MgCo2O4 (Fd-3m), temperature: 300
functional: r²SCAN+U
maximum directional κL at 300 K from the r2SCAN+U phonon Boltzmann transport equation: 68.60 W/m-K
average κL at 300 K without isotope scattering (r2SCAN+U, phonon BTE): 69.48 W/m-K
4-phonon to total scattering rate ratio τ_4ph⁻¹/τ_tot⁻¹ for heat-carrying modes (phonon BTE, r2SCAN+U, 300 K): 2.1 %
Λ50 (r2SCAN+U phonon BTE, 300 K): 216.2 nm
a-axis lattice thermal conductivity κ_lat at 300 K (r2SCAN+U, phonon BTE): 68.60 W/m-K
b-axis κL at 300 K from the phonon BTE with r2SCAN+U: 68.60 W/m-K

A15 Mo3Ge(211) surface
functional: PBEsol
E_vac − EF: 4.34 eV

Dy2 Mg1 Si2 (P4/mbm, No. 127)
functional: r2SCAN
atomic volume: 21.5 A^3/atom
experiment: volume = 21.36 Å³/atom (diffraction)

Cs2 O3 Pb2 (I213, No. 199)
functional: HSE06
atomic volume: 27.6 A^3/atom

Nb2 Ti1 (P21/m, No. 11), spin-orbit: if heavy
functional: isotropic Eliashberg theory in r²SCAN
superconducting Tc within the isotropic approximation to Eliashberg theory: 13.5 K
experiment: Nb2 Ti1 (Im-3m): superconducting temperature = 9.3 K

B2 Be2 F4 H3 N3 (R3, No. 146)
functional: HSE06 with spin-orbit coupling where it matters, at 300 K
HSE06 hole DOS mass: 2.58 m_0

F6 Ga1 In1 (Pn-3, No. 201)
functional: r2SCAN
density ρ: 4.46 g/cm3
energy relative to competing phases: 9 meV/atom
cohesive energy Ec: 4.16 eV per atom

Ga4 Sb4 Te1 Zn1 (P1, No. 1), start: r²SCAN, carriers: electrons
functional: G₀W₀@r²SCAN, with spin-orbit coupling where it matters, at 300 K
DOS mass of electrons mde from G0W0 quasiparticle bands: 0.05 m_0

Cu2ZnSiTeS3 (Cm)
functional: HSE06
theoretical band gap: 1.85 eV

NF3 (Pa-3)
functional: a learned potential, harmonic, on a structure that the potential relaxed and DFT didn't
MLIP-predicted lowest ω_opt(Γ) (< 0 if imaginary): -16 cm⁻¹
highest Γ-point phonon frequency without LO-TO splitting (machine-learning potential): 1053 cm⁻¹
MLIP-predicted frequency of the softest cell-doubling mode (negative for an unstable mode): -7 cm⁻¹
maximum phonon frequency (machine-learning potential): 1053 cm⁻¹

B1 Be1 O5 Ta1 (P4/nmm, No. 129)
functional: HSE06
theoretical smallest direct band-gap energy Eg,dir: 5.71 eV

C1 O1 Ti2 (R-3m, No. 166)
functional: r2SCAN
electron-phonon resistivity at 300 K: 15.5 μΩ-cm

Cu4 Si3 Y1 (P4/mmm, No. 123), spin-orbit: if heavy
functional: r2SCAN
line resistivity at 8 nm linewidth and 300 K (square cross-section, r2SCAN with any spin-orbit coupling correction): 21.6 μΩ-cm

Au6SnGe3Si6P12 (R3m)
functional: r2SCAN
modulus of rigidity: 45 GPa
modulus of elasticity in tension: 117 GPa

Sn1 Te3 Tl4 (I4/mcm, No. 140)
functional: r²SCAN+rVV10
modulus of rigidity: 18 GPa
modulus of elasticity in tension: 46 GPa

gallium phosphate (GaPO4) (I-4, No. 82)
functional: r2SCAN
r2SCAN electronic dielectric constant: 2.41
experiment: GaPO4 (P3121): electronic permittivity = 2.57 (optical)

Ag1 I6 Ta1 (R-3, No. 148)
functional: r²SCAN+rVV10
modulus of rigidity: 12 GPa
modulus of elasticity in tension: 30 GPa

Cs1 Hf1 O3 Rb1 (Pnma, No. 62), temperature: 300
functional: Boltzmann equation in the hybrid HSE06
HSE06-BTE ⟨κl⟩ at 300 K: 1.18 W/m-K
κL along the lowest-κ direction at 300 K (HSE06, BTE): 0.72 W/m-K
ratio of maximum to minimum directional lattice thermal conductivity at 300 K from the Boltzmann transport equation with HSE06: 2.73
mean relative phonon linewidth at 300 K (BTE, HSE06): 4.47 %
relative coherence contribution to the lattice thermal conductivity at 300 K (BTE, HSE06): 19.90 %

La3 Ni2 O9 Ta1 (P21/c, No. 14), temperature: 300
functional: r²SCAN+U
4-phonon to total scattering rate ratio τ_4ph⁻¹/τ_tot⁻¹ for heat-carrying modes (phonon BTE, r2SCAN+U, 300 K): 4.5 %
Λ50 (r2SCAN+U phonon BTE, 300 K): 36.0 nm

As1 Ge1 Ta1 (P4/nmm, No. 129), gap: HSE06, wavelength: 365, period: 100, width: 30, height: 150
functional: PBEsol, with independent particles
real part of the film's complex refractive index at 365 nm: 4.11
extinction coefficient κ of the film at a wavelength of 365 nm: 2.88

O5 Si1 V2 (Fddd, No. 70), temperature: 600
functional: Boltzmann equation in the hybrid HSE06
mean relative phonon linewidth at 600 K (BTE, HSE06): 2.90 %
relative coherence contribution to the lattice thermal conductivity at 600 K (BTE, HSE06): 15.00 %

copper monosulfide (CuS) (P4/nmm, No. 129)
functional: r2SCAN
magnetic moment: 0.00 μB/atom

cadmium diphosphide (CdP2) (I4122, No. 98)
functional: r2SCAN
theoretical smallest direct band-gap energy Eg,dir: 1.78 eV
experiment: CdP2 (P43212): band gap = 2.06 eV (single crystal, 300 K)

Ca1 F18 N1 O1 P3 (P1, No. 1)
functional: r²SCAN+rVV10
bulk modulus K: 15 GPa

chromium niobate (CrNbO4) (Pbcn, No. 60)
functional: r²SCAN+U
modulus of rigidity: 112 GPa
modulus of elasticity in tension: 292 GPa
experiment: CrNbO4 (alloy, P42/mnm): shear modulus = 100 GPa, Young's modulus = 253 GPa

B6 Ba1 Ge2 (R3m, No. 160)
functional: r2SCAN
modulus of rigidity: 72 GPa
modulus of elasticity in tension: 172 GPa

AgAs2 (P21/c), temperature: 300
functional: r2SCAN
r2SCAN Boltzmann-transport lattice thermal conductivity κl along the best-conducting direction at 300 K: 1.21 W/m-K
average lattice thermal conductivity κL at 300 K without isotope scattering (Boltzmann transport equation, r2SCAN): 0.93 W/m-K
relative weight of four-phonon processes in the scattering of heat-conducting phonons at 300 K (r2SCAN Boltzmann transport): 15.3 %
κ-weighted median phonon MFP (r2SCAN, BTE, 300 K): 28.3 nm
lattice contribution to the thermal conductivity along a at 300 K (Boltzmann transport, r2SCAN functional): 0.95 W/m-K
κL along b at 300 K (r2SCAN, phonon BTE): 0.85 W/m-K

KI (Cmcm)
functional: r2SCAN
E_f: -1.66 eV per atom
experiment: KI (Fm-3m): formation enthalpy = -327.9 kJ/mol (compiled standard enthalpy)

Cd2 Cs2 Mg1 Te4 (Ibam, No. 72), temperature: 300
functional: Boltzmann equation in PET-MAD, on a structure that the potential relaxed and DFT didn't
mean lattice thermal conductivity κL at 300 K (BTE, machine learning potential): 0.45 W/m-K
MLIP-BTE lattice thermal conductivity κL in the best-conducting direction at 300 K: 0.49 W/m-K
lowest directional lattice thermal conductivity at 300 K from the Boltzmann transport equation with a machine-learning interatomic potential: 0.37 W/m-K
MLIP-based Boltzmann-transport lattice thermal conductivity anisotropy (highest/lowest direction) at 300 K: 1.33
average isotopically pure lattice thermal conductivity at 300 K (BTE, machine-learning potential): 0.45 W/m-K
average phonon broadening relative to mode frequency at 300 K from the BTE with a machine-learning force field: 3.85 %

Sr7LaTa6V2O24 (R3)
functional: r2SCAN
bulk modulus K: 169 GPa

Cd1 I4 Mg1(121) surface (I-4, No. 82)
functional: r²SCAN+rVV10
remark: perhaps lowered by a distortion
surface energy per unit area: 0.30 J m⁻²

Mo2 O8 Sn1 W1 (C2/m, No. 12)
functional: HSE06
theoretical smallest direct band-gap energy Eg,dir: 2.13 eV